| Compound | Symmetry | System | Method | Result | experiment |
|---|---|---|---|---|---|
| ordered Cd0.25Zn0.75O | P-4m2, #115 | - | DFT (PBE) | lattice constant a 3.346 Å; lattice constant c 9.604 Å; density 5.754 g/cm³; mean distance to the nearest neighbour 2.036 Å | - |
| Rb2KVF6 | Fm-3m | -2.4% uniaxial strain along [111] | DFT (PBEsol) | lattice constant a 8.832 Å; density 3.618 g/cm³; mean distance to the nearest neighbour 2.210 Å; shortest distance from Rb to its first shell of neighbours 3.039 Å; longest distance from Rb to its first shell of neighbours 3.171 Å; mean transverse strain 0.969 % | unstrained Rb2KVF6 (Fm-3m): a = 8.855 Å; unstrained Rb2KVF6 (elpasolite, Fm-3m): density 3.59 g/cm³ (powder) |
| PdNi3Ge4 | Pm, #6 | +1% [010] uniaxial strain | DFT (PBE) | lattice constant a 5.487 Å; lattice constant b 3.554 Å; lattice constant c 5.955 Å; density 8.193 g/cm³; mean distance to the nearest neighbour 2.396 Å; shortest distance from Ni to its first shell of neighbours 2.332 Å | - |
| Ni2AlAs | Pmc21, #26 | biaxial ε_∥ = -1%, (010) plane | DFT (PBE) | lattice constant a 3.559 Å; lattice constant b 5.757 Å; lattice constant c 5.265 Å; density 6.752 g/cm³; mean distance to the nearest neighbour 2.359 Å; shortest distance from Al to its first shell of neighbours 2.398 Å | - |
| Tm3CoAl10 | Pmmm, #47 | - | DFT (PBE) | lattice constant a 3.914 Å; lattice constant b 4.281 Å; lattice constant c 16.14 Å | - |
| In6P5As | Cm, #8 | +2% [001] uniaxial strain | DFT (PBEsol) | lattice constant a 7.242 Å; lattice constant b 12.43 Å; lattice constant c 7.373 Å; density 4.902 g/cm³; mean distance to the nearest neighbour 2.552 Å; shortest distance from As to its first shell of neighbours 2.611 Å | - |
| PbCdSSe | R3m, #160 | biaxial ε_∥ = -1.5%, (0001) plane | r2SCAN+rVV10 | lattice constant a 3.957 Å; lattice constant c 21.19 Å; density 7.463 g/cm³; mean distance to the nearest neighbour 2.812 Å; shortest distance from Pb to its first shell of neighbours 3.012 Å; longest distance from Pb to its first shell of neighbours 3.014 Å | - |
| MgZnH2F2 | Cmmm, #65 | - | DFT (PBEsol) | lattice constant a 6.394 Å; lattice constant b 6.895 Å; lattice constant c 2.843 Å; density 3.437 g/cm³; mean distance to the nearest neighbour 1.896 Å | - |
| CoAg | R-3m | +1.5% uniaxial strain along [0001] | DFT (PBEsol) | lattice constant a 2.662 Å; lattice constant c 13.52 Å; density 10.02 g/cm³; mean distance to the nearest neighbour 2.662 Å; shortest distance from Ag to its first shell of neighbours 2.662 Å; longest distance from Ag to its first shell of neighbours 2.728 Å | - |
| Cd2ZnS2Se | Imm2, #44 | - | DFT (PBE) | lattice constant a 4.112 Å; lattice constant b 4.146 Å; lattice constant c 17.73 Å; density 4.762 g/cm³; mean distance to the nearest neighbour 2.498 Å | - |
| ordered Ga0.625Al0.375Se | P3m1, #156 | - | PBE+D3(BJ) | lattice constant a 3.760 Å; lattice constant c 32.07 Å; density 4.488 g/cm³; mean distance to the nearest neighbour 2.468 Å; shortest distance from Al to its first shell of neighbours 2.458 Å; longest distance from Al to its first shell of neighbours 2.496 Å | - |
| NbTi2MoS8 | P-6m2, #187 | - | PBE+D3(BJ) | lattice constant a 3.261 Å; lattice constant c 23.51 Å; density 4.149 g/cm³; mean distance to the nearest neighbour 2.426 Å; shortest distance from Nb to its first shell of neighbours 2.456 Å; longest distance from Nb to its first shell of neighbours 2.456 Å | - |